Calculated properties

Pt3AgGa2 (P4/mmm) / r²SCAN / calculated band gap E_g 0.00 eV
RbAuNpS3 (Cmcm, orthorhombic) / r²SCAN+rVV10 / calculated band gap E_g 0.88 eV
Ag7SiF12 (R-3, rhombohedral) / HSE / calculated band gap E_g 0.00 eV
LiTl2SbO6 (R3, rhombohedral) / HSE / calculated band gap E_g 1.98 eV
MnF3 (Pbam, orthorhombic) / HSE / calculated band gap E_g 1.76 eV
Rb3HgPd2F9 (P-3m1, trigonal) / HSE / calculated band gap E_g 3.23 eV
BaLuCuSe3 (Cmcm, orthorhombic) / HSE / calculated band gap E_g 1.74 eV
C28H24HgN2O2S2 (P-1, triclinic) / HSE / calculated band gap E_g 4.01 eV
HfTaW14 (Cmmm, orthorhombic) / r²SCAN / calculated band gap E_g 0.00 eV
ScCu5Ga2 (P4/mmm, tetragonal) / r²SCAN / calculated band gap E_g 0.00 eV
MnPSe3 (C2/m) / HSE / calculated band gap E_g 2.26 eV; vs measured: MnPSe3 (R-3): band gap = 2.29 eV (295 K, optical transmission)
RhSi3As2 (P1, triclinic) / HSE / calculated band gap E_g 0.91 eV
C4H10N12O8 (C2/c, monoclinic) / r²SCAN+rVV10 / calculated band gap E_g 3.37 eV
Rb2KScH6 (Fm-3m, cubic) / HSE / calculated band gap E_g 4.28 eV
TlAgGa2Cl8 (R-3, rhombohedral) / HSE / calculated band gap E_g 4.85 eV
Sr2NpO5(OH) (P1) / HSE / calculated band gap E_g 3.09 eV
Ca2UN3 (Immm) / HSE / calculated band gap E_g 2.38 eV
LaMnZr2N4 (Cmcm, orthorhombic) / HSE / calculated band gap E_g 0.00 eV
AgCuPtO4 (C2/m) / HSE / calculated band gap E_g 0.78 eV
KCu2CrCl8 (P-1) / r²SCAN+U+rVV10 / calculated band gap E_g 1.32 eV
FeNi (P4/nmm) / r²SCAN / calculated band gap E_g 0.00 eV
Ca4PdAl3 (Pmm2, orthorhombic) / r²SCAN / calculated band gap E_g 0.00 eV
K2EuP4O12 (I-4, tetragonal) / r²SCAN / calculated band gap E_g 0.70 eV
BaPdPtGe2 (I-4m2, tetragonal) / r²SCAN / calculated band gap E_g 0.00 eV
KSrCoH6 (F-43m, cubic) / HSE / calculated band gap E_g 4.37 eV
Cu2O(PO4) (Pnnm, orthorhombic) / r²SCAN / calculated band gap E_g 0.26 eV
C16H12I2 (R-3m, rhombohedral) / HSE / calculated band gap E_g 4.16 eV
ordered Sn0.5Ge0.25Si0.25 (I-42d, tetragonal) / GW (G0W0 from r²SCAN) / calculated band gap E_g 0.50 eV
BiGa2AlO6 (C2/c, monoclinic) / HSE / calculated band gap E_g 4.23 eV
SrGa2Ge2 (P-3m1, trigonal) / HSE / calculated band gap E_g 0.00 eV
(NH4)2VOF4·H2O (P21/c) / HSE / calculated band gap E_g 4.46 eV
La3Pt4Si2 (C2/m, monoclinic) / r²SCAN / calculated band gap E_g 0.00 eV